Compound & Space group & System & Theory & Result & experiment \\
\hline
1T-CrTe$_{2}$ & P$\bar{3}$m1, no. 164 & - & r2SCAN+D3 & volume 25.7 Å3/atom & - \\
Sr$_{3}$MoO$_{6}$ & R$\bar{3}$, no. 148 & Co interstitial (Co$_\text{i}$) & the study of a defect (r2SCAN, against HSE06's band edges) & formation energy of the defect with the Fermi level at mid-gap, under growth conditions that favour it -0.13 eV; formation energy of the interstitial with the Fermi level at midgap, referenced to the pure element -0.13 eV & - \\
K3SbS4 & I-43m & - & r2SCAN & mass density 2.62 g/cm^3; E$_{compound}$ − E$_{competing}$ phases 7 meV per atom; cohesive energy E$_{c}$ 3.18 eV atom⁻¹ & - \\
LiTi4N5 & I4/m & - & r2SCAN & modulus of rigidity 200 GPa; Young's modulus 479 GPa & - \\
K$_{2}$SnTe$_{3}$ & Cmce, no. 64 & - & r2SCAN+rVV10 & calculated energy band gap 1.20 eV & - \\
BaLaCuSe3 & Pnma & - & r2SCAN+rVV10 & volume 26.2 Å3/atom & - \\
Cu$_{2}$InAlS$_{4}$(102) slab & I$\bar{4}$, no. 82 & - & r2SCAN & surface energy γ 0.64 J m⁻² & - \\
β-Ga$_{2}$O$_{3}$ & C2/m, no. 12 & start: r²SCAN & G0W0 from r2SCAN & minimum over k of E$_{c}$(k) − E$_{v}$(k) in r2SCAN-based G0W0 4.87 eV; energy difference between the lowest direct and fundamental quasiparticle gaps (G₀W₀, r²SCAN starting point) 0.09 eV & smallest direct gap 4.9 eV (β, ARPES) \\
Li2BeSiO4 & C2221 & - & an optimally tuned hybrid & calculated energy band gap 9.74 eV & - \\
Ca$_{4}$ZnO$_{5}$ & I4, no. 79 & - & r2SCAN & optical dielectric constant calculated with r2SCAN 3.78 & - \\
BaTb$_{2}$PdO$_{5}$ & P4/mbm, no. 127 & neutral O vacancy (V$_\text{O}$), O-rich regime & r2SCAN & defect formation energy 4.02 eV & - \\
wolframite-type ScNbO$_{4}$ & P2/c, no. 13 & - & HSE06 & calculated direct gap E$_{g}$^dir 5.20 eV & band gap 4.8 eV (monoclinic wolframite-type, powder, UV-vis diffuse reflectance) \\